y-Y2Si2O7 by DFT (r2SCAN) => elastic shear modulus 63 GPa, modulus of elasticity in tension 160 GPa; vs measured: Y2Si2O7 (C2/m): shear modulus 65 GPa, Young's modulus 170 GPa
TlLuF6 (R-3) by DFT (r2SCAN) => magnetization M 0.00 μB/atom
YThBeAl2Si3 (P63mc) by DFT (r2SCAN) => bulk modulus 96 GPa
WIr2 (Pbcm) by DFT (r2SCAN) => magnetization M 0.00 μB/atom
Mg3BN3 (P4/mmm) by DFT (r2SCAN) => hydrogenic donor binding energy 30.1 meV, effective donor Bohr radius aD 17.9 Å, total (electronic + ionic) dielectric constant ε0 for screening of a point charge 13.2
Zr2Ge3 (Pmmn), slab: large by RPBE (remark: +0.61 eV on another face) => difference in adsorption energy (H minus OH) calculated with the RPBE functional 0.84 eV
ScSCl (Pmmn) by r2SCAN+rVV10 => density 2.71 g/cm3, energy above the convex hull of competing phases -2 meV atom⁻¹, energy of cohesion 5.20 eV per atom
Fe2Sr2GeO7 (P2_1) by r2SCAN+U => site magnetic moment (max.) 3.73 Bohr magnetons, saturation magnetic polarisation Js 0.00 T, energetic preference for ferromagnetism over the lowest-lying alternative ordering -131 meV per magnetic atom
InBaI3 (Pnma) by hybrid DFT (HSE06) => calculated direct gap Eg^dir 2.79 eV
Y2CO (I4_1/amd), (100)-oriented surface by DFT (r2SCAN) (remark: on (100), N next to Y, H to C and Y) => r2SCAN activation energy for dissociation of adsorbed NH3 0.41 eV, energy of the NH3 dissociation transition state with the r2SCAN functional -0.34 eV
PbSiO3 (C2/c) by r2SCAN+rVV10 => volume 15.1 Å^3/atom; vs measured: PbSiO3 (P2/c): volume 14.79 Å³/atom (diffraction)
LaSrSbO (P4/nmm) by r2SCAN+rVV10 => magnetization M 0.00 μB/atom
WNbCuO6 (R3), ion: O, by: vacancy, directions: 3 by r2SCAN+U (on a learned potential's structures, which DFT didn't relax again where its forces were small, with any size correction from that potential's own relaxations) (remark: here with no correction for the supercell's size) => 3D O vacancy migration barrier 0.54 eV
Hf4ZnC3Te (P21/m) by DFT (r2SCAN) => density 11.02 g/cm3, energy above the convex hull of competing phases 46 meV atom⁻¹, energy of cohesion 6.67 eV per atom, N(EF) 0.25 per eV per atom
InHf2 (P6_3/mmc) by DFT (r2SCAN) => elastic shear modulus 53 GPa, modulus of elasticity in tension 137 GPa
AgLuS2 (P3m1) by hybrid DFT (HSE06) => volume 22.8 Å^3/atom
Rb2Sr3Cl8 (C2/m) by r2SCAN+rVV10 => elastic shear modulus 5 GPa, modulus of elasticity in tension 13 GPa
CoPSe (Pbca) by r2SCAN+rVV10 => elastic shear modulus 115 GPa, modulus of elasticity in tension 274 GPa
Li2TeO4 (P4_122) by DFT (r2SCAN) => formation energy from the elements -1.68 eV per atom
Ag6Ni16As7 (Fm-3m) by DFT (r2SCAN) => bulk modulus 168 GPa
ScAuGe (P63mc) by DFT (r2SCAN) => volume 18.7 Å^3/atom; vs measured: volume 18.34 Å³/atom (diffraction)
Ga4Na3KO8 (P-4) by hybrid DFT (HSE06) => formation energy from the elements -1.91 eV per atom
Hf2BO (R-3m) by DFT (r2SCAN) => formation energy from the elements -1.72 eV per atom
PdSiSe3 (C2/m) by r2SCAN+rVV10 => formation energy from the elements -0.46 eV per atom